Calculated properties

Ruddlesden–Popper Li2SrNb2O7 (space group I4/mmm) | GW (G₀W₀@PBE) | calculated E_gap 3.0 eV
AgMnF3 (space group Pm-3m) | r2SCAN+SOC | magnetization M 1.0 Bohr magnetons per atom
potassium aluminum telluride KAlTe2 (space group P42/m), under biaxial strain of +3% in the (001) plane | DFT-r2SCAN | calculated E_gap 2.4 eV
copper scandium aluminum selenide Cu2ScAlSe4 (space group Aem2) | DFT-r2SCAN (remark: doubtful) | harmonic average of the effective mass of holes over crystal directions 0.730 m_0
In4Ga3P6Sb (space group R3m), with the lattice vectors of In4Ga3As6Sb | DFT-HSE06 | calculated E_gap 0.0 eV
Ni2In-type MnFeGe (space group P63/mmc), +1% uniaxial strain along [1-100] | BEEF-vdW | magnetization M 1.5 Bohr magnetons per atom
Np2Te5 (space group P42/nmc), +1.5% uniaxial strain along [110] | DFT-PBEsol | mean lateral strain ε_lat -0.544 %
B4NP2As (space group P3m1) | PET-MAD-S 1.6 (machine-learned potential) | GH 95.32 GPa | isotropic Young's modulus in the Voigt–Reuss–Hill (VRH) scheme 242.9 GPa | elastic stiffness constant C11 299.0 GPa | elastic stiffness constant C12 162.2 GPa | elastic stiffness constant C13 49.41 GPa | elastic stiffness constant C33 501.9 GPa
As2S2Se (space group R3m) | r2SCAN+D3(BJ) | cell volume per atom 21 A^3/atom
intermetallic SrIn6Zn4 (space group P-6m2) | MACE-MPA-0 (machine-learned potential) | GH 7.81 GPa | isotropic Young's modulus in the Voigt–Reuss–Hill (VRH) scheme 21.90 GPa | elastic stiffness constant C11 47.83 GPa | elastic stiffness constant C12 34.51 GPa | elastic stiffness constant C13 31.64 GPa | elastic stiffness constant C33 47.00 GPa
RuAg2O2F4 (space group C2/m) | DFT-PBEsol | index of refraction at 193 nm 1.462 | optical extinction coefficient at a wavelength of 193 nm 0.662 | strong optical absorption onset E_onset at 10 μm⁻¹ 0.872 eV
WV2S4Se2 (space group P-6m2), with the lattice vectors of WTa2S4Se2 | rev-vdW-DF2 | magnetization M 0.2 Bohr magnetons per atom
thallium iridium sulfide TlIrS2 (space group P63/mmc) | DFT-r2SCAN | GH 30.15 GPa | isotropic Young's modulus in the Voigt–Reuss–Hill (VRH) scheme 80.04 GPa | elastic stiffness constant C11 159.0 GPa | elastic stiffness constant C12 63.62 GPa | elastic stiffness constant C13 52.33 GPa | elastic stiffness constant C33 83.38 GPa
C10O10Re2 (space group C2/c) | vdW-DF2 (remark: doubtful) | harmonic average of the effective mass of holes over crystal directions 3.863 m_0
Co3N (tricobalt nitride) (space group P6322) | DFT-r2SCAN (remark: doubtful) | cell volume per atom 10 A^3/atom
Hf6Al2PN (space group C2/m) | PET-OMat-S (machine-learned potential) (remark: without LO-TO splitting) | top zone-centre optical mode 542 cm⁻¹
cobalt ruthenium nickel silicide Co3RuNi4Si4 (space group P-1), (100) biaxial strain, ε∥ = +2%, ε⊥ = 0 | MACE-MPA-0 (machine-learned potential) | total energy per atom referenced to zero strain 11.97 meV atom⁻¹ | mean in-plane stress (negative in compression) 8.073 GPa
SiO2 (space group P1) | DFT-HSE06 | calculated E_gap 7.5 eV; vs measured: SiO2 (phase not stated): band gap = 9.0 eV (indirect)
barium silver zinc silicide BaAg2ZnSi (space group Imm2) | DFT-HSE06 | cell volume per atom 23 A^3/atom
B1 yttrium mononitride, under +2.25% shear between [001] and [110] | DSH | calculated smallest valence-to-conduction band gap at the same k-point 1.575 eV; vs measured: unstrained YN (Fm-3m): smallest direct gap = 1.45 eV (powder, optical absorption edge)
rock-salt NbC (space group Fm-3m), -0.8% biaxial strain in the (110) plane | PBEsol+DMFT | largest long-lived d-shell local moment in the paramagnetic state 0.000 μB | largest equal-time local magnetic moment of any d shell 1.653 μB | QP mass enhancement 1.055
SnHgZn2S4 (space group I-42m), -2% biaxial strain in the (001) plane | DFT-HSE06 | cell volume per atom 24 A^3/atom
AgCrP2S6 (silver chromium thiophosphate) (space group P2/c), under uniaxial strain of +2.4% in the [001] direction, other dimensions fixed | DFT-HSE06 (remark: not the ground state) | maximum local spin moment 2.925 μB
NiCuPTe2 (space group Cmc21) | DFT-r2SCAN | cell volume per atom 20 A^3/atom